{"formula": "W2CSi", "sg": "R-3m, #166", "xc": "SCAN", "N(E) within ~0.2 eV of EF [states/eV per atom]": 0.519, "⟨vF⟩ [10⁵ m/s]": 5.332}
{"formula": "orthorhombic tridymite (silicon dioxide)", "sg": "C2221, #20", "case": "+1.5% uniaxial deformation along [010]", "xc": "GGA-PBE", "total energy per atom referenced to zero strain [meV atom⁻¹]": 0.849, "uniaxial tensile stress (negative in compression) [GPa]": 1.124}
{"formula": "Na9Sn4", "sg": "Cmcm, #63", "case": "+2% equibiaxial strain in (001)", "measured": "unstrained Na9Sn4 (Cmcm): volume 28.99 Å³/atom (diffraction)", "xc": "r²SCAN", "volume per atom [Å3/atom]": 29}
{"formula": "cadmium(II) sulfide", "sg": "P63mc, #186", "case": "fixed CdSe cell", "measured": "unstrained CdS (P63mc): band gap 2.42 eV (bulk)", "xc": "GGA-PBE", "computed VBM–CBM gap [eV]": 0.8}
{"formula": "ordered Ge1.5Si1.5N4", "sg": "P-6, #174", "case": "+1% axial strain along [0001] at fixed cross-section", "xc": "GGA-PBEsol", "remark": "without LO-TO splitting", "top zone-centre optical mode [cm^-1]": 967}
{"formula": "aluminium sulphide", "sg": "Cc, #9", "case": "fixed Al2Se3 cell", "measured": "unstrained Al2S3 (wurtzite): band gap 4.1 eV (298 K)", "xc": "GW (G0W0@PBE)", "computed VBM–CBM gap [eV]": 4.1}
{"formula": "cubic lead hafnate", "measured": "PbHfO3 (perovskite, Pbam): band gap 3.4 eV (optical measurement)", "xc": "HSE06@PBE", "computed VBM–CBM gap [eV]": 3.5}
{"formula": "NaCl-type zirconium monoarsenide", "xc": "GGA-PBE", "N(E) within ~0.2 eV of EF [states/eV per atom]": 0.521, "⟨vF⟩ [10⁵ m/s]": 7.112}
{"formula": "rutile tungsten dioxide", "sg": "P42/mnm, #136", "xc": "RPBE", "remark": "doubtful", "N(E) within ~0.2 eV of EF [states/eV per atom]": 0.298}
{"formula": "NaLaSn2O6", "sg": "Fm-3m, #225", "xc": "LDA", "volume per atom [Å3/atom]": 13}
{"formula": "Rb3TiF7", "sg": "P4/mbm, #127", "measured": "a = 8.202, c = 5.979 Å (diffraction); Rb3TiF7 (phase not stated): density 3.63 g/cm³", "xc": "GGA-PBE", "a [Å]": 8.297, "lattice parameter c [Å]": 6.044, "mass density [g/cc]": 3.490, "average distance from each atom to its closest neighbor [Å]": 2.265, "shortest Rb–neighbor distance in the first coordination shell [Å]": 2.827, "distance from Rb to its farthest first-shell neighbor [Å]": 3.113}
{"formula": "NbWReS6", "case": "sheet, uniaxial strain εyy = -0.5%, y in-plane and ⊥ shortest lattice vector", "xc": "GGA-PBE", "total energy per atom referenced to zero strain [meV atom⁻¹]": 0.321, "uniaxial stress as force per unit width (positive for tension) [N/m]": -0.663}